Computed values

| Formula | Symmetry | Functional | Result | observed |
|---|---|---|---|---|
| Nb2LaRb2O7 | Cmcm, #63 | PBEsol+DMFT at 600 K, paramagnetic | DMFT mass enhancement 1/Z 1.28; DMFT Sommerfeld coefficient Cel/T per formula unit 3.7 mJ/(mol K²); DMFT instantaneous local magnetic moment 1.426 μ_B; long-lived local magnetic moment (DMFT) 0.15 μ_B; energy gap from paramagnetic DMFT 0.0 eV | - |
| B1 rubidium bromide | - | r2SCAN | calculated electronic band gap 4.89 eV | band gap 7.7 eV (single crystal) |
| Mn2PbO6(10-12) slab | P-31m, #162 | r2SCAN+U | surface energy γ 1.01 J/m^2 | - |
| Hf2Se3 | C2/m, #12 | r2SCAN | volume per atom 22.5 Å^3/atom | - |
| zinc pyroarsenate | Fd-3m, #227 | HSE06 | volume per atom 9.6 Å^3/atom | Zn2As2O7 (C2/c): volume 12.13 Å³/atom (240 K, diffraction) |
| lithium calcium germanate | I-42m, #121 | G₀W₀@r2SCAN, before the exciton | calculated QP gap Eg (G₀W₀, no e–h interaction) 7.33 eV | - |
| Pb2Ti4O9F2 | C2/m | r2SCAN+rVV10 | net magnetization 0.00 μB per atom | - |
| alpha-Co2P2O7 | P21/c | r2SCAN+U | incompressibility 131 GPa | - |